Compound & Symmetry & System & expt. & Functional & Remark & Result \\
\hline
Cs₂Fe₂TeI₇ & P1 & two dopants in close proximity & - & HSE06 & not the ground state & computed widest gap near the Fermi level 1.459 eV; computed gap between filled and empty levels 1.459 eV; net spin moment of the cell 20 μB; largest spin moment on one atom 3.899 μB \\
KCu₂BiCl₆ & P1̄ & neutral Cu vacancy (V_Cu), 30-atom supercell & - & PBEsol+D3 & - & computed widest gap near the Fermi level 2.416 eV; computed gap between filled and empty levels 0.000 eV \\
Ga₂Se₂Te & I4₁md & Ga-site Al (Al_Ga), x_Al = 12.5% & - & HSE06 & - & computed widest gap near the Fermi level 2.632 eV; computed gap between filled and empty levels 2.632 eV \\
zinc orthosilicate-V & - & Zn-site Co (Co_Zn) (site 2 of 3), sublattice concentration 1/8 & undoped Zn2SiO4 (willemite, R-3): band gap 5.4 eV & HSE06 & - & computed widest gap near the Fermi level 4.012 eV; computed gap between filled and empty levels 4.012 eV; net spin moment of the cell 3 μB; largest spin moment on one atom 2.724 μB \\
cristobalite-type germanium oxide & P4₁2₁2 & - & GeO2 (amorphous): optical gap 5.63 eV & optB88-vdW+U & - & computed widest gap near the Fermi level 3.526 eV; computed gap between filled and empty levels 3.526 eV \\
BeCd2HgTe4 & Pmm2 & - & - & HSE06 & - & computed widest gap near the Fermi level 1.334 eV; computed gap between filled and empty levels 1.334 eV \\
In₂Ga₂S₃Te & Pm & In-site Mg (Mg_In) (6-fold site), sublattice concentration 1/8 & - & PBEsol & - & computed widest gap near the Fermi level 0.598 eV; computed gap between filled and empty levels 0.000 eV \\
Na2CdSTe & P3m1 & - & - & M08-SO & - & computed widest gap near the Fermi level 3.523 eV; computed gap between filled and empty levels 3.523 eV \\
MgHfO₃ (magnesium hafnate) & R3̄ & neutral Mg on the Hf site (Mg_Hf), 70-atom supercell & - & HSE06 & - & computed widest gap near the Fermi level 5.613 eV; computed gap between filled and empty levels 0.410 eV; net spin moment of the cell 2 μB; largest spin moment on one atom 0.513 μB \\
LiCaMgSiN₃ & C2/m & - & LiCaMgSiN3 (C2/m): band gap 4.6 eV (powder, doped, UV/vis reflectance edge) & PBEsol & - & computed widest gap near the Fermi level 2.920 eV; computed gap between filled and empty levels 2.920 eV \\
SrCaI₄ & P2/m & I-site Te (Te_I) (next to 1 Ca and 2 Sr), sublattice concentration 1/16 & - & DD-RSH-CAM & - & computed widest gap near the Fermi level 2.713 eV; computed gap between filled and empty levels 2.565 eV; net spin moment of the cell 1 μB; largest spin moment on one atom 0.582 μB \\
BaSrGeO₄ & P2₁/m & - & - & r²SCAN & - & computed widest gap near the Fermi level 4.513 eV; computed gap between filled and empty levels 4.513 eV \\
K₂MgC₂O₆ & R3̄m & - & - & GW (G0W0 from HSE06) & - & computed widest gap near the Fermi level 8.210 eV; computed gap between filled and empty levels 8.210 eV \\
Ga2S2Te & I41md & As substituting for S, 1 in 12 & - & HSE12s & - & computed widest gap near the Fermi level 2.482 eV; computed gap between filled and empty levels 0.000 eV \\
InSbSe₃ & - & In-site Pb (Pb_In) in a sheet, x_Pb = 25% & - & HSEsol & doubtful & computed widest gap near the Fermi level 0.636 eV; net spin moment of the cell 0.500 μB; largest spin moment on one atom 0.071 μB \\
Cd₂HgO₃ & Cm & - & - & PBEsol0 & - & computed widest gap near the Fermi level 0.879 eV; computed gap between filled and empty levels 0.879 eV \\